Computed values

When Se5Sn2TeZr (Cm, No. 8) is calculated with HSE06+D3(BJ) (remark: doubtful: it includes the strain energy of another functional's geometry), the formation energy is -0.69 eV/atom. We ran hybrid DFT (HSE06) on LaAuZnAs2 (P3m1) (remark: doubtful: the cell is unstable against strain in DFT) and found that its elastic constant C11 is 140.8 GPa, its elastic constant C12 is 45.94 GPa, its elastic constant C13 is 39.47 GPa, its elastic constant C33 is 129.9 GPa and its elastic constant C44 is -18.06 GPa. We ran DFT (r2SCAN) on C4Ge2Si5Sn (P3m1, No. 156) and found that its calculated band gap is 0.00 eV. When In4AlAs5 (I-4m2) is calculated with DFT (r2SCAN), the lowest optical phonon at the zone centre (negative if imaginary) is 46.27 cm⁻¹, the mean lattice thermal conductivity at 300 K is 16.32 W/(m K), the lattice thermal conductivity across the c axis at 300 K is 18.49 W/(m K) and the mean lattice thermal conductivity at 300 K with a single isotope of each element is 16.34 W/(m K). We ran PET-OMAD-S (machine-learned potential) on ClCs4I4Tl (I4, No. 79) (uniaxial [100] strain of -0.8%) and found that its energy relative to the unstrained cell is 0.131 meV/atom and its uniaxial stress, positive in tension is -0.111 GPa. When AlBiCaO4 (C2/m, No. 12) is calculated with DFT (r2SCAN) (remark: doubtful: two programs disagree under PBEsol), the lattice constant c is 8.010 Å. When Ag2SiTe4Zn (I-42m, No. 121) is calculated with r2SCAN+D3(BJ)-ATM, the electron effective mass is 0.09 m_e. We ran PET-MAD-S 1.6 (machine-learned potential) on Ca3F8Hg (Pm-3m, No. 221) and found that its transverse speed of sound in a polycrystal is 2.754 km/s and its elastic Debye temperature is 383.5 K. We ran DFT (LDA) on HfPtS6Sn (P3m1, No. 156) and found that its hole mass (harmonic mean over directions) is 1.336 m_e. When MnPd2Sn (Fm-3m, No. 225) is calculated with DFT (r2SCAN), the magnetic moment is 1.09 μB/atom. Measurements on it find a saturation moment per atom of 1.06 μB (L21, spontaneous magnetisation at 4.2 or 5 K). We ran DFT-PBEsol on As4Ga4InP (Cm, No. 8) and found that its hole mass (harmonic mean over directions) is 0.068 m_e and its highest zone-centre vibration of the computed cell is 345.7 cm⁻¹. We ran GW (G0W0 from HSE06) on ordered Sn0.25Si0.5Ge0.25 (Cm, No. 8) and found that its calculated band gap is 0.89 eV. When Al4AsP2Sb (I-4, No. 82) is calculated with hybrid DFT (HSE06), the density is 3.300 g/cm³, the mean distance to the nearest neighbour is 2.424 Å, the lattice constant a is 5.701 Å, the lattice constant c is 11.35 Å and the mean distance from Al to its 4 nearest neighbours is 2.469 Å. We ran DFT (r2SCAN) on Hg2LiO2Se2Tl (C2, No. 5) and found that its density is 8.020 g/cm³, its mean distance to the nearest neighbour is 2.209 Å, its lattice constant a is 12.03 Å, its lattice constant b is 5.599 Å, its lattice constant c is 5.423 Å and its β of the conventional cell is 114.5 °. We ran HISS on SiGe4C (P3m1) and found that its lowest optical phonon at the zone centre (negative if imaginary) is 74.22 cm⁻¹. We ran HSEsol+SOC on MgPdZnZr (F-43m, No. 216) and found that its density of states within about 0.2 eV of the Fermi level is 0.392 states/eV per atom and its mean Fermi velocity is 4.918 10⁵ m/s. We ran PET-OMat-S (machine-learned potential) on Li2YBiTe4 (P2/m) (remark: without LO-TO splitting) and found that its highest zone-center phonon is 201 cm-1. We ran DFT-PBEsol on CaO8P2Zr (C2/m, No. 12) (remark: without LO-TO splitting) and found that its highest zone-center phonon is 1191 cm-1. When HfZr2Ti6CN2 (Cm) is calculated with DFT (LDA), the formation energy is -0.98 eV/atom. When ordered Mo0.75W0.25O3 (Pm, No. 6) is calculated with HISS, the volume is 13.8 Å³/atom. We ran DSH+SOC on H6IrNaSn (P3m1, No. 156) and found that its calculated band gap is 2.71 eV. We ran DFT (r2SCAN) on SiW (P4/nmm, No. 129) (+2% strain along the [100] axis, no transverse cell relaxation) and found that its density of states within about 0.2 eV of the Fermi level is 0.244 states/eV per atom, its mean Fermi velocity is 4.709 10⁵ m/s, its energy relative to the unstrained cell is 6.748 meV/atom and its uniaxial stress, positive in tension is 7.410 GPa. We ran MVS on KS2Sb (C2/c, No. 15) (uniaxial [010] strain of +1.5%) and found that its calculated smallest direct gap is 2.235 eV. In the lab, unstrained KS2Sb (C2/c) shows a band gap of 1.67 eV (polycrystal, 300 K, database entry flagged as not calculated). We ran DFT (r2SCAN) on Mg3O7Zn4 (R3m, No. 160) (+1% isotropic strain within the (0001) plane) and found that its volume is 12.0 Å³/atom.